Computed values

Nb2VO7 (space group C2/c) / r2SCAN+U+rVV10 / volume: 11.2 Å³/atom
SrCa4Si2 (space group Pbam) / DFT (r2SCAN) / volume: 31.9 Å³/atom
SnCF8 (space group P2_1/c) / r2SCAN+rVV10 / volume: 12.7 Å³/atom
BaCr2O4 (space group Fd-3m) / DFT (r2SCAN) / volume: 13.3 Å³/atom [measured: BaCr2O4 (Pmmn): volume = 13.37 Å³/atom (diffraction)]
Ni2ZrO5 (space group P2_1/c) / r2SCAN+U / volume: 10.4 Å³/atom
Mn2AlGe (space group P4/mmm) / DFT (r2SCAN) / volume: 14.5 Å³/atom
calcium arsenide (Ca3As2) (space group P-3m1) / r2SCAN+rVV10 / volume: 28.0 Å³/atom
YZrAsS5 (space group P21) / r2SCAN+rVV10 / volume: 20.4 Å³/atom
ZnBe(SeO4)2 (space group P-4) / DFT (r2SCAN) / volume: 14.6 Å³/atom
Ca2CuSn2As (space group R3m) / DFT (r2SCAN) / volume: 25.1 Å³/atom
InAlTe3 (space group Cc) / DFT (r2SCAN) / volume: 35.1 Å³/atom
Na4WO5 (space group P-1) / DFT (r2SCAN) / volume: 11.8 Å³/atom
AuCrF3 (space group P-1) / r2SCAN+U / volume: 13.0 Å³/atom
NaCaAgHgAs2 (space group P21/m) / DFT (PBEsol) / volume: 21.6 Å³/atom
LiFeSe2 (space group P1) / r2SCAN+rVV10 / volume: 22.7 Å³/atom
Al7C (space group R-3) / DFT (r2SCAN) / volume: 14.8 Å³/atom
Ta3SiBi2 (space group P-1), non-spin-polarized / r2SCAN+rVV10 / volume: 22.3 Å³/atom
In2GeO2 (space group Immm) / DFT (r2SCAN) / volume: 18.5 Å³/atom
Pt3CuGe4 (space group Pm) / r2SCAN+rVV10 / volume: 15.9 Å³/atom
Mn2VTe5 (space group P1) / r2SCAN+rVV10 / volume: 25.8 Å³/atom
PbSb2Te4 (space group C2/m), no spin / DFT (r2SCAN) / volume: 36.9 Å³/atom
V2NiCu (space group P2_1/m) / DFT (r2SCAN) / volume: 12.1 Å³/atom
Cu3InAlBi3 (space group P-1), non-spin-polarized / r2SCAN+rVV10 / volume: 22.1 Å³/atom
Al2B (space group P-1) / DFT (r2SCAN) / volume: 13.0 Å³/atom